Zr<sub>3</sub>Ni<sub>2</sub>S<sub>6</sub> (P31m, no. 157) | r2SCAN+rVV10 | density ρ: 4.84 g/cm³ | energy relative to the most stable decomposition products: -4 meV atom⁻¹ | cohesive energy: 5.72 eV per atom
GaCuGeSiP<sub>4</sub>(001) (I-4, no. 82) | DFT-r2SCAN | surface formation energy: 1.06 J/m^2
PaThSbTe (P4/nmm, no. 129) | DFT-r2SCAN | calculated band gap E<sub>g</sub>: 0.00 eV
Ba3MgTe2S3 (P21) | DFT-HSE06 | calculated band gap E<sub>g</sub>: 1.35 eV
BaAs2O6 (P63/mcm), (10-12) surface | DFT-r2SCAN | surface formation energy: 0.62 J/m^2
NdNbO4 (I41/amd) | r2SCANh | ε<sub>inf</sub>: 3.59 | lowest zone-centre optical mode frequency: 82 cm⁻¹ | wavenumber of the highest vibrational mode at the Brillouin zone center with TO–LO splitting: 906 cm⁻¹
Sc3B4O (P63/mmc), (10-15) surface | DFT-r2SCAN | surface formation energy: 2.26 J/m^2
PdCdO<sub>3</sub> (Cmcm, no. 63) | r2SCAN+rVV10 | V/N: 11.0 Å3/atom
wurtzite GaN (P63mc), temperature: 300 | Boltzmann equation in the hybrid HSE06 | HSE06 lattice thermal conductivity κ<sub>lat</sub> at 300 K, averaged over x, y and z: 235.1 W/mK | LTC in the most thermally resistive direction at 300 K from the phonon Boltzmann equation at the HSE06 level: 231.85 W/mK | ratio of maximum to minimum directional lattice thermal conductivity at 300 K from the Boltzmann transport equation with HSE06: 1.02 | phonon ⟨Γ/ω⟩ at 300 K (HSE06, BTE): 0.18 % | proportion of lattice thermal conductivity due to interband phonon tunnelling at 300 K (Boltzmann transport, HSE06): 0.02 % [experimental value: thermal conductivity = 210 W/(m K) (300 K)]
Ru<sub>8</sub>Zn<sub>3</sub>Te<sub>19</sub> (Pmn2<sub>1</sub>, no. 31) | DFT-r2SCAN | V/N: 23.9 Å3/atom
AlScLa<sub>2</sub>O<sub>6</sub> (R-3, no. 148) | DFT-HSE06 | calculated direct gap E<sub>g</sub>^dir: 6.06 eV | calculated band gap with SOC: 6.02 eV
LiC<sub>6</sub> (P6/mmm, no. 191) | DFT-r2SCAN | magnetic moment per atom: 0.00 μB/atom